compound  space group  case  method  remark  result  experiment
rutile TiO₂  -  -  GGA-PBE  -  computed electronic band gap 1.82 eV  band gap = 3.0 eV (rutile, bulk)
skutterudite CoP₃  -  -  DFT-LDA  doubtful  mean density of states in a window of roughly ±0.4 eV centred on EF 0.056 states/eV per atom  -
cubic SiO₂  P2₁3  -  GGA-PBEsol  -  computed direct band gap 5.673 eV  SiO2 (P42/mnm): optical gap = 8.75 eV (single crystal, 290 K, optical absorption threshold)
trigonal Sc₃BN₄  P3m1  -  DFT-LDA  -  ρ 3.499 g cm⁻³; average distance from each atom to its closest neighbor 1.870 angstrom; length of lattice vector a 3.327 angstrom; c-axis lattice parameter 9.989 angstrom; average Sc-site bond length (4 nearest neighbors) 2.037 angstrom  -
hexagonal CeIr₅  P6/mmm  at 15 GPa  r²SCAN  -  mean density of states in a window of roughly ±0.2 eV centred on EF 1.051 states/eV per atom  -
cubic Sr₂CoWO₆  Fm-3m  -  GGA-PBE  -  mean density of states in a window of roughly ±0.2 eV centred on EF 0.436 states/eV per atom; spin polarisation near the Fermi level -97.90 %; maximum local spin moment 2.621 Bohr magnetons  Sr2CoWO6 (P21/c): ordered moment = 2.35 μB (powder, for Co, 4 K, neutron diffraction)
monoclinic ordered Hf₀.₅Ti₀.₅O₂  C2/m  +2% biaxial strain in the (010) plane  HSE  -  computed direct band gap 4.452 eV  -
rhombohedral MgCuGe₂O₆  R3  at 6 GPa  GGA-PBEsol  -  length of lattice vector a 4.917 angstrom; c-axis lattice parameter 13.61 angstrom; ρ 5.755 g cm⁻³; average distance from each atom to its closest neighbor 1.886 angstrom; average Cu-site bond length (3 nearest neighbors) 1.992 angstrom  -
cubic AgCuCoSn  F-43m  at 10 GPa  GGA-PBEsol  -  atomic volume 13.8 Å³/atom  -
trigonal MgS  P3m1  +2% biaxial strain in the (0001) plane  r²SCAN  -  atomic volume 23.2 Å³/atom  unstrained MgS (Fm-3m): volume = 17.61 Å³/atom (diffraction)
tetragonal SnV₂CGe₂  I-4m2  -  GGA-PBEsol  -  mean density of states in a window of roughly ±0.2 eV centred on EF 0.654 states/eV per atom  -
rhombohedral Sr₂N  R-3m  +2.4% uniaxial strain along [0001]  r²SCAN  -  min. optical phonon freq. at Γ (imag. as negative) 100.6 cm^-1  -